Simulation summary

GdPt2 in Pnma | r²SCAN | average volume per atom: 20 Å^3/atom [lab value: GdPt2 (Fd-3m): volume 18.54 Å³/atom (diffraction)]
GdFeO3-type bismuth manganese trioxide | PBE | volumetric mass density: 8.30 g/cc | atomisation energy per atom: 4.56 eV/atom [lab value: BiMnO3 (perovskite): density 8.43 g/cm³ (from unit-cell volume)]